First-principles data

When ZrTi2N3 in I4/mmm, No. 139 (-1% biaxial strain in the (001) plane) is calculated with LDA (VWN), the calculated band gap is 0.00 eV.
We ran PBE on PdAg3 in I4/mmm, No. 139 (+1.5% uniaxial strain along [001]) and found that its V/N is 17.1 Å^3/atom.
We ran optB88-vdW on BaCdBiF in P4/nmm (remark: doubtful: the gap is so narrow that the bands may be crossed or inverted) and found that its calculated band gap is 0.10 eV.
We ran rigid-ion Morse (force field) on cubic perovskite BaSnO3 (+1.5% biaxial strain in the (111) plane) and found that its V/N is 14.3 Å^3/atom. Experimentally, unstrained BaSnO3 (Pm-3m) has a volume of 13.87 Å³/atom (diffraction).
We ran vdW-DF on ZrSi3C4 in Pmm2, No. 25 (remark: doubtful: it includes the strain energy of another functional's geometry) and found that its ΔH_f is 0.51 eV/atom.
When Y2CrN2O2 in P-6m2, No. 187 (at 2.5 GPa) is calculated with PBE, the a is 3.297 Å, the cell parameter along the c axis is 9.473 Å, the mass per unit volume is 5.396 g/cm3, the average nearest-neighbour interatomic distance is 2.108 Å and the mean Cr-site bond distance (CN = 5) is 1.944 Å.
We ran PBE on NaAg4Cl5 in C2/m, No. 12 (on the lattice of NaAg4Br5) and found that its m_e* is 0.33 m_e.
We ran PET-OMat-S (machine-learned potential) on Tl in Im-3m, No. 229 and found that its bulk modulus B_0 is 26 GPa. As measured, Tl (hcp, P63/mmc) has a bulk modulus of 35.9 GPa.
We ran PET-OMat-S (machine-learned potential) on Ga6AlN3As4 in R3m, No. 160 and found that its elastic tensor component C44 is 37.36 GPa, its ν_H is 0.288, its H_V (empirical estimate) is 5.847 GPa, its longitudinal wave velocity of the polycrystalline aggregate is 5.042 km s⁻¹, its S-wave velocity of the polycrystalline material is 2.751 km s⁻¹ and its Debye temperature from elastic wave velocities is 347.0 K.
We ran optB88-vdW on a sheet of PtS2 and found that its in-plane ⟨Y_2D⟩ is 81.21 N/m.
When ScAuGa in P63mc, No. 186 is calculated with PET-MAD-S 1.6 (machine-learned potential), the ΔH_f is -0.81 eV/atom.
We ran PBEsol on CuSn4 in Ccce (+3% biaxial strain in the (010) plane) (remark: doubtful) and found that its DOS within ~0.2 eV of E_F is 0.474 states/eV per atom and its strain-induced change in total energy is 9.888 meV/atom.
We ran GFN1-xTB (tight binding) on GaAlP2 in Pmc21, No. 26 (+3.38% shear strain between [010] and [001]) and found that its strain-induced change in total energy is 2.318 meV/atom and its τ_shear is 1.039 GPa.
We ran revTPSS on Li3Ag in Fm-3m, No. 225 and found that its V/N is 16.5 Å^3/atom.
We ran r2SCAN on In2AuP3 in P3m1 and found that its calculated band gap is 0.00 eV.
When B4Ge in R-3m, No. 166 is calculated with r2SCAN (remark: doubtful: it includes the strain energy of another functional's geometry), the ΔH_f is 0.34 eV/atom.